First-principles data

| Formula | Space group | System | lab value | Theory | Remark | Result |
|---|---|---|---|---|---|---|
| Ga$_3$AsS$_2$ | Immm | - | - | HSE06 | - | density of states within about 0.2 eV of the Fermi energy 0.218 states/eV per atom; G$_H$ 38.64 GPa; E$_{Hill}$ 98.60 GPa; Poisson's ratio (Hill) 0.276; isotropic aggregate V$_P$ 4.848 km/s; polycrystalline shear wave velocity 2.698 km/s |
| Pb$_2$H$_2$O$_2$ClBr | P3m1 | - | - | SevenNet-0 (machine-learned potential) | - | G$_H$ 11.04 GPa; E$_{Hill}$ 29.92 GPa; elastic stiffness constant C$_{11}$ 54.17 GPa; elastic stiffness constant C$_{12}$ 28.49 GPa; elastic stiffness constant C$_{13}$ 24.04 GPa; elastic stiffness constant C$_{33}$ 47.96 GPa |
| AlPS4 | I-4 | - | - | r2SCAN | doubtful | hole effective mass m$_h$* harmonically averaged over directions 1.040 m_e |
| GaAlTe2 | Pnma | - | - | PET-OMat-S (machine-learned potential) | - | atomic volume 31.0 Å³/atom |
| NaZnP | P6$_3$/mmc | - | - | MACE-MPA-0 (machine-learned potential) | - | formation energy from the elements -0.43 eV atom⁻¹ |
| zincblende magnesium selenide | - | +2.25% (111) biaxial strain | - | PBEsol+D3 | without LO-TO splitting | highest phonon wavenumber at q = 0 (without LO–TO splitting) 278 cm-1 |
| cubic indium nitride | - | under uniaxial strain of +1.2% in the [111] direction | unstrained InN (zincblende, F-43m): band gap 0.61 eV (direct) | PBEsol0 | - | computed band gap 0.98 eV |
| In3Al2GaSb6 | P31m | - | - | SevenNet-0 (machine-learned potential) | - | softest optical mode frequency at q = 0 (negative if unstable) 43.49 cm-1 |
| Ga5P2Sb3 | I-4m2 | - | - | PET-MAD-S 1.6 (machine-learned potential) | - | elastic stiffness constant C$_{44}$ 47.65 GPa; Poisson's ratio (Hill) 0.241; hardness (Vickers, empirical estimate) 5.524 GPa; isotropic aggregate V$_P$ 4.579 km/s; polycrystalline shear wave velocity 2.675 km/s; Debye characteristic temperature from elastic data 301.3 K |
| Pd$_2$AuGaSn | P3m1 | - | - | r2SCAN-L | - | atomic volume 18.9 Å³/atom |
| GaAlS$_2$Se | Cm | - | - | r2SCAN | - | atomic volume 23.1 Å³/atom |
| YBiS$_3$ | P2$_1$/m | - | - | r2SCAN | - | volumetric mass density 5.379 g cm⁻³; mean nearest-neighbour distance 2.690 Å; lattice parameter a 7.553 Å; unit-cell edge length b 4.115 Å; c lattice constant 7.836 Å; conventional unit cell angle β 92.33 degrees |
| ordered GaP$_{0.5}$As$_{0.25}$Sb$_{0.25}$ | P$\bar{4}$2m | - | - | r2SCAN | - | volumetric mass density 4.882 g cm⁻³; mean nearest-neighbour distance 2.432 Å; lattice parameter a 5.671 Å; c lattice constant 5.684 Å; average nearest-neighbor distance at the 4-coordinate Ga site 2.460 Å |
| rhombohedral vanadium sesquioxide | - | -2.4% (10$\bar{1}$0) biaxial strain | unstrained V2O3 (phase not stated): band gap 0.66 eV (70 K) | PBEsol+DMFT | - | computed band gap 0.00 eV |
| tetragonal strontium hafnate | - | +0.75% (110) biaxial strain | SrHfO3 (Pnma): band gap 6.1 eV (film, spectroscopic ellipsometry) | LC-ωPBE | - | computed E$_g$^dir 11.21 eV |
| pseudocubic Si3P4 | P-43m | -0.75% biaxial strain in the (110) plane | - | PBEsol | doubtful: the gap is so narrow that the bands may be crossed or inverted | computed E$_g$^dir 0.294 eV |
| SrCu2Al | R-3m | - | - | r2SCAN | - | volumetric mass density 4.746 g cm⁻³; mean nearest-neighbour distance 2.617 Å; lattice parameter a 4.268 Å; c lattice constant 16.09 Å; average nearest-neighbor distance at the 14-coordinate Sr site 3.450 Å |
| Cd2SiS4 | I-42m | +2% uniaxial strain along [100] | - | r2SCAN | - | E(ε) − E(0) 0.927 meV atom⁻¹; σ$_{uniaxial}$ (tensile > 0) 0.604 GPa |
| Cs4SSe | R-3m | - | - | r2SCAN | - | atomic volume 47.9 Å³/atom |
| HfTiVN$_3$ | P3m1 | biaxially strained by +1.6% in the (0001) plane, cell otherwise fixed | - | HSE06 | - | density of states within about 0.2 eV of the Fermi energy 0.374 states/eV per atom; E(ε) − E(0) 9.850 meV atom⁻¹; direction-averaged in-plane stress σ$_{ip}$ (positive for tension) 9.470 GPa |
| AgAuAl2O4 | P-6m2 | +3% uniaxial strain along [0001] | - | ωB97X | - | computed E$_g$^dir 7.166 eV |
| ordered LaIn$_{0.5}$Al$_{0.5}$ | Fm$\bar{3}$m | - | - | SevenNet-0 (machine-learned potential) | - | bulk modulus K 47 GPa |
| K$_2$AgRhF$_6$ | Fm$\bar{3}$m | - | - | r2SCAN | - | static k value 13.6 |
| Sr$_2$Mn$_2$OS$_2$F$_2$ | I4/mmm | - | - | vdW-DF2 | - | magnetic moment per atom 0.00 μB per atom |
| HfSiC$_2$ | Pmc2$_1$ | -2.4% (001) biaxial strain | - | B3LYP | - | computed band gap 1.29 eV |
| ordered CdPbS$_{0.5}$Te$_{1.5}$ | P3m1 | at the lattice parameters of Cd$_2$Hg$_2$STe$_3$ | - | PBEsol | without LO-TO splitting | highest phonon wavenumber at q = 0 (without LO–TO splitting) 299 cm-1 |
| strontium telluride (SrTe) | P6$_3$/mmc | pressurized to 6 GPa | - | optB88-vdW | without LO-TO splitting | highest phonon wavenumber at q = 0 (without LO–TO splitting) 190 cm-1 |
| MgP2 | Pna21 | - | - | r2SCAN | doubtful: two programs disagree under PBEsol | lattice parameter a 9.848 Å |
| Ruddlesden-Popper barium orthostannate | - | - | - | HSE06 | - | computed band gap 4.37 eV |
| Ti6InBi | Pm-3 | - | - | N12 | - | formation energy from the elements -0.18 eV atom⁻¹ |
| CsRb2CeCl6 | R3 | - | - | MACE-MPA-0 (machine-learned potential) | - | G$_H$ 4.63 GPa; E$_{Hill}$ 12.44 GPa; elastic stiffness constant C$_{11}$ 21.50 GPa; elastic stiffness constant C$_{12}$ 12.56 GPa; elastic stiffness constant C$_{13}$ 9.51 GPa; elastic stiffness constant C$_{33}$ 15.29 GPa |
| CdV$_2$Te$_4$ | C2/m | at the lattice parameters of MgV$_2$Te$_4$ | - | r2SCAN | - | largest on-site spin moment 2.195 μB |